DFT results

[r²SCAN] monoclinic ordered Sr0.5Ca0.5AlSiO4F (space group No. 5), (010)-plane biaxial strain: -0.75%: volume = 11.0 Å³ per atom
[r2SCAN+SOC] HfWZr2C4 (space group Pmmm), on the lattice of HfWTi2C4: density of states within about 0.2 eV of the Fermi level = 0.283 states/eV per atom
[GGA-PBEsol] monoclinic Na2SnZrSe4 (sodium tin zirconium selenide) (space group No. 10): formation energy = -1.07 eV per atom
[r²SCAN] tetragonal LaAg2GaS4 (lanthanum silver gallium sulfide) (space group No. 82): calculated smallest direct gap = 2.121 eV
[PET-OMAD-S (machine-learned potential)] α-quartz germania (space group No. 154): volume = 13.6 Å³ per atom; vs experimental value: volume = 13.53 Å³/atom (diffraction)
[WC] cubic Mg-Ni-Cu-Zn compound MgNiCuZn (space group No. 216), at 10 GPa: density of states within about 0.2 eV of the Fermi level = 0.388 states/eV per atom, mean Fermi velocity = 8.219 10⁵ m/s
[HSE12s+SOC] cubic Ca-Li-Y-In compound CaLiYIn (space group No. 216): calculated band gap = 0.00 eV
[HSE06+BSE] monoclinic ordered Y2Si1.5Ge0.5O7 (space group No. 6): binding energy of the lowest direct exciton = 1.140 eV, energy of the lowest bright exciton = 5.602 eV, refractive index at 589 nm with excitons = 1.804
[r²SCAN] In2Al2PAs3 (space group P3m1), +2.4% biaxial strain in the (10-10) plane, other dimensions held: energy relative to the unstrained cell = 14.15 meV/atom, mean in-plane stress, positive in tension = 3.599 GPa
[GGA-PBEsol] chalcopyrite BCuS2, +1.5% [001] uniaxial strain: lattice constant a = 4.922 Å, lattice constant c = 9.147 Å, density = 4.152 g/cm³, mean distance to the nearest neighbour = 2.018 Å, shortest distance from B to its first shell of neighbours = 1.943 Å, longest distance from B to its first shell of neighbours = 1.943 Å; vs experimental value: unstrained BCuS2 (I-42d): a = 5.044, c = 8.947 Å (powder X-ray diffraction)
[HSE] rhombohedral Ni2O6SbSc (space group No. 146), (11-20)-plane biaxial strain: -1.5% (remark: not the ground state): magnetic moment = 0.40 μB per atom
[r²SCAN] CrRh3 (space group Pm-3m): magnetic moment = 0.44 μB per atom
[r²SCAN] cubic AsSiTi6 (space group No. 200) (remark: doubtful): phonon-limited resistivity at 300 K = 113.8 μΩ cm
[r²SCAN] orthorhombic silver arsenide (space group No. 59): lowest optical phonon at the zone centre (negative if imaginary) = 37.21 cm⁻¹
[GGA-PBEsol] monoclinic C3MgN6Zn2 (space group No. 12): hole mass (harmonic mean over directions) = 0.841 m_e, shear modulus (Hill average) = 29.89 GPa, Young's modulus (Hill average) = 82.55 GPa, highest zone-centre vibration of the computed cell = 2072 cm⁻¹, energy of mixing from MgCN2 and ZnCN2 in the R-3m structure = 1.244 meV/atom, Poisson's ratio (Hill average) = 0.381
[GGA-PBEsol] Zr5Cd (space group P4/mmm): formation energy = -0.06 eV per atom